Computed values

At the r2SCAN level, Dy3GaSe2 in Immm (remark: 4f moments left out) shows a net magnetization of 0.0 μ_B/atom.
According to r2SCAN, Al<sub>15</sub>Rh<sub>7</sub>Ti<sub>8</sub> in Imm2, no. 44 has a net magnetization of 0.0 μ_B/atom.
At the r2SCAN+rVV10 level, Cd<sub>2</sub>Cs<sub>2</sub>Te<sub>2</sub>S in C2/m, no. 12 shows a D<sub>calc</sub> of 5.01 g/cm^3, a decomposition energy ΔE<sub>d</sub> (compound minus competing phases) of 8 meV per atom and an atomization energy per atom of 2.76 eV/atom.
According to the study of a defect (r2SCAN, against HSE06's band edges, with one trapped carrier's self-interaction removed), an Al-on-Si substitution in HP3-SiS<sub>2</sub> has a defect formation energy for a midgap Fermi level, minimized over the allowed atomic chemical potentials of -0.02 eV.
According to r2SCAN, the (001) Zn<sub>15</sub>Rh<sub>2</sub>La<sub>2</sub> surface in C2/m, no. 12 (remark: on (001), next to La and Zn) has a r2SCAN activation energy for H<sub>2</sub> dissociation from the gas phase of 0.08 eV, a r2SCAN H<sub>2</sub>* dissociation barrier of 0.24 eV, a transition-state energy E<sub>TS</sub> for dissociative adsorption of H<sub>2</sub> (r²SCAN) of 0.08 eV and a r2SCAN final-state (FS) energy of H<sub>2</sub> split into neighbouring adsorbates of -0.69 eV.
According to r2SCANh, Ba16Zr12Ti3GeO48 in Fm-3m has an E<sub>f</sub> of -3.5 eV/atom.
At the the study of a defect (r2SCAN, against HSE06's band edges) level, the Al self-interstitial in CF-type Al<sub>2</sub>CaO<sub>4</sub> shows a defect formation energy for a midgap Fermi level, minimized over the allowed atomic chemical potentials of 4.16 eV and a midgap interstitial formation energy E<sub>form</sub> relative to the elemental phase of 4.16 eV.
At the HSE06 level, MgZn2S3 in Fdd2 shows a theoretical band-gap energy of 3.8 eV.
According to r2SCAN, the (001) GaRu<sub>2</sub>Y<sub>2</sub> surface in Immm, no. 71 has an E<sub>vac</sub> − E<sub>F</sub> of 2.3 eV.
According to r2SCAN, ZnPb<sub>3</sub>K<sub>8</sub>Cl<sub>16</sub> in C2/m, no. 12 has an ion-clamped dielectric constant (r²SCAN) of 2.86.
At the r2SCAN level, BaSiTeO<sub>6</sub> in P312, no. 149 shows a D<sub>calc</sub> of 5.14 g/cm^3, a decomposition energy ΔE<sub>d</sub> (compound minus competing phases) of 18 meV per atom and an atomization energy per atom of 5.18 eV/atom.
At the r2SCAN level, Al<sub>32</sub>F in P-43m, no. 215 (ISPIN = 1) shows a V/N of 16 Å3/atom.
At the r2SCAN level, Ni<sub>2</sub>TiB<sub>4</sub> in Immm, no. 71 (remark: metallic, and in good metals electrons carry most of the heat) shows a Debye sound velocity of 5.86 km s⁻¹, a fastest elastic wave speed in any crystal direction of 10.05 km s⁻¹, a slowest speed of sound in any crystal direction of 4.96 km s⁻¹, an acoustic impedance Z (polycrystal) of 54.5 MRayl and a Cahill minimum thermal conductivity κ<sub>min</sub> at 300 K of 1.75 W/(m·K).
According to r2SCAN, Ba<sub>2</sub>GeTe<sub>2</sub>Se<sub>2</sub> in P2<sub>1</sub>/m, no. 11 has a V/N of 35 Å3/atom. In experiments on it, the volume is 33.13 Å³/atom (diffraction).
At the RPBE level, the (110) orthorhombic RuB<sub>2</sub> surface shows an adsorption energy of CO calculated with the RPBE functional of -1.367 eV.
According to r2SCAN, KLiSi2O5 in P21 has a modulus of rigidity of 36 GPa and a Young's modulus of elasticity of 85 GPa.
According to HSE06, Y3AlO6 in Cmc21 has a theoretical E<sub>g</sub>^dir of 6.24 eV, a theoretical band gap including spin-orbit coupling of 6.10 eV, a D<sub>calc</sub> of 4.98 g/cm^3 and a decomposition energy ΔE<sub>d</sub> (compound minus competing phases) of 18 meV per atom.
According to r2SCAN, the (100) surface of Be8Sn7GeAs16 in I-4 has a surface energy of 0.8 J/m2.
At the r2SCAN+rVV10 level, the (001) Ga<sub>2</sub>Cu<sub>2</sub>SeS<sub>3</sub> surface in C2, no. 5 shows a surface energy of 0.7 J/m2.
At the r2SCAN level, TlCuZrSe3 in Cmcm shows a net magnetization of 0.0 μ_B/atom.
At the HSE06 level, WSnO<sub>4</sub> in Pnna, no. 52 (element: Li) shows an average binding energy E<sub>b</sub> of Li inserted into the lattice voids of 1.51 eV, a mean lithium intercalation potential of 1.51 V, a volume expansion upon Li insertion of 11.5 % and a theoretical bandgap of the Li-filled structure of 1.14 eV.
According to r2SCAN+U, Ba8Cr7AsF40 in P1 has an incompressibility of 46 GPa.
According to r2SCAN+rVV10, the (118) surface of Cd5OS4 in I-4m2 has a surface energy of 0.7 J/m2.
At the r2SCAN level, Ru<sub>4</sub>Sc<sub>11</sub> in Fm-3m, no. 225 shows a D<sub>calc</sub> of 5.03 g/cm^3, a decomposition energy ΔE<sub>d</sub> (compound minus competing phases) of -6 meV per atom, an atomization energy per atom of 5.04 eV/atom and an electronic DOS g(E<sub>F</sub>) of 0.45 per eV per atom.